Computed values

hexagonal Mg-Y-Zn compound MgYZn(10-10) [P-62m, #189], 12.9 Å thick by GGA-PBEsol -> surface energy 1.33 J/m2
In6Ga4As5P3Sb2 [Cm] by r2SCAN meta-GGA -> mean distance from P to its 4 nearest neighbours 2.497 Å, mean distance from As to its 4 nearest neighbours 2.581 Å
NaAgC2 [P4/mmm], (110) surface, 13.1 Å film by r2SCAN meta-GGA -> electron affinity 3.76 eV
Ge2SiC [Pm] by GGA-PBEsol -> density of states within about 0.4 eV of the Fermi level 0.109 states/eV per atom
cubic NaAg3ZrSe4 (sodium silver zirconium selenide) [P-43m, #215] by r2SCAN meta-GGA -> formation energy -0.83 eV/atom
rhombohedral Ni3S2 (nickel sulfide) [R32, #155] by PET-OMat-S (machine-learned potential) -> volume 13.4 Å³/atom; vs expt.: volume = 13.60 Å³/atom (diffraction)
monoclinic Ag-Au-Cu compound Ag4Au5Cu [P2/m, #10] by PET-OMat-S (machine-learned potential) -> shear modulus (Hill average) 21.19 GPa, Young's modulus (Hill average) 59.82 GPa, highest zone-centre vibration of the computed cell 179.9 cm⁻¹, Poisson's ratio (Hill average) 0.411, longitudinal speed of sound in a polycrystal 3.145 km/s, transverse speed of sound in a polycrystal 1.221 km/s
tetragonal Co-Ag-Al compound CoAgAl2 [I-4m2, #119] by GGA-PBEsol (remark: doubtful: the cell is unstable against strain in DFT) -> elastic constant C11 167.7 GPa, elastic constant C12 187.5 GPa, elastic constant C13 93.07 GPa, elastic constant C33 236.9 GPa, elastic constant C44 61.91 GPa
KIrSe2 [R-3m] by r2SCAN+SOC (remark: doubtful: it includes the strain energy of another functional's geometry) -> formation energy -0.76 eV/atom
tetragonal CaIrCoSi2 (calcium iridium cobalt silicide) [I-4m2, #119], (100) surface plane, 7.9 Å thick by HSEsol -> density of states within about 0.2 eV of the Fermi level 0.373 states/eV per atom
tetragonal Ir-Co compound Ir4Co [I4/m, #87] by HSE06 hybrid DFT -> calculated band gap 0.00 eV
hexagonal AsClSe [P6_3mc, #186], two-dimensional crystal, 5-layer by rVV10 (remark: doubtful) -> work function 7.13 eV